First-principles data

## Al$_4$Co in R$\bar{3}$m
EAM (force field) results
min. optical phonon freq. at Γ (imag. as negative): 78.32 cm-1

## Pb3HgSe2Te2 in R-3m
GGA-PBEsol results
atomic volume: 29 Å^3/atom

## F$_2$O$_2$Rb in C2/m
HSE06 hybrid DFT results
atomic volume: 20 Å^3/atom

## Ag2Au2SnSb in P4mm
r2SCAN meta-GGA results
electronic density of states near the Fermi level (within about 0.2 eV): 0.301 states/eV per atom

## GeSi in P$\bar{6}$m2
r2SCAN meta-GGA results
remark: without LO-TO splitting
top zone-centre optical mode: 468 cm-1
observed: Si0.5Ge0.5 (diamond-type random alloy, Fd-3m): highest zone-centre phonon = 490 cm⁻¹ (film, 300 K, Raman scattering)

## Ca$_2$CdS$_3$ in Immm
r²SCAN+D3(BJ)-ATM results
calculated direct band gap: 1.156 eV

## GeMo in P2$_1$3
AM05 results
electronic density of states near the Fermi level (within about 0.2 eV): 0.726 states/eV per atom

## AlGaMg$_3$S$_6$ in R3m
MACE-MPA-0 (machine-learned potential) results
bulk modulus B$_0$: 57 GPa

## F$_2$LiMn$_3$S$_4$ in P$\bar{3}$m1, -2% uniaxial deformation along [11$\bar{2}$0]
r2SCAN meta-GGA results
net spin moment: 1.2 Bohr magnetons per atom

## Na2SrBr4 in C2/m
r²SCAN+D3(BJ)-ATM results
formation energy from the elements: -2.2 eV per atom

## SeTe$_2$Zn$_3$ in Cc
GGA-PBEsol results
remark: doubtful
average high-frequency dielectric constant: 8.649
zero-frequency electronic refractive index (directional average): 2.941

## TiKF2Cl2 in P4/mmm
PET-OMat-S (machine-learned potential) results
C44: 11.00 GPa
ν$_H$: 0.287
aggregate compressional wave velocity V$_P$: 5.460 km/s
S-wave velocity of the polycrystalline material: 2.982 km/s
Θ$_D$ (elastic): 354.9 K

## Ge$_2$Si$_2$Ta$_3$Te$_4$Zr in Fmm2
DFT-LDA results
formation energy from the elements: -0.5 eV per atom

## BaAu4Sb in F-43m
GGA-PBEsol results
Drude plasma energy ħω_p averaged over directions: 3.385 eV
orientationally averaged ρλ figure of merit: 25.13 10⁻¹⁶ Ω m²
ν$_H$: 0.409
aggregate compressional wave velocity V$_P$: 3.055 km/s
S-wave velocity of the polycrystalline material: 1.199 km/s
Θ$_D$ (elastic): 144.8 K

## Ag$_2$SSnTe$_2$ in P3m1
HSE06 hybrid DFT results
electronic density of states near the Fermi level (within about 0.2 eV): 0.477 states/eV per atom

## WNb2Mo3 in Cmmm
DFT-LDA results
calculated band-gap energy: 0.0 eV

## Cl$_6$CsLi$_2$Rh in R$\bar{3}$, at 6 GPa
HSE06 hybrid DFT results
calculated direct band gap: 3.859 eV

## CaCl$_8$SrZn$_2$ in I$\bar{4}$, [001], [110] shear strain component = +1.8%
r2SCAN meta-GGA results
strain-induced change in total energy: 0.331 meV per atom
shear stress component: 0.241 GPa

## CsZnAs in C2/m, at 1 GPa
r²SCAN0 results
calculated direct band gap: 2.725 eV

## GeSc$_3$ in Pm$\bar{3}$m
SevenNet-0 (machine-learned potential) results
atomic volume: 21 Å^3/atom

## Co4Ge in I4/m
PET-OMat-S (machine-learned potential) results
atomic volume: 11 Å^3/atom

## InO$_3$Sc in R$\bar{3}$
GGA-PBEsol results
zero-frequency electronic refractive index (directional average): 2.184

## AuMn in P4/mmm
r2SCAN meta-GGA results
net spin moment: 0.0 Bohr magnetons per atom

## AsIn$_7$N$_2$P$_4$ in R3m, -1.5% uniaxial deformation along [11$\bar{2}$0]
GGA-PBEsol results
remark: without LO-TO splitting
top zone-centre optical mode: 501 cm-1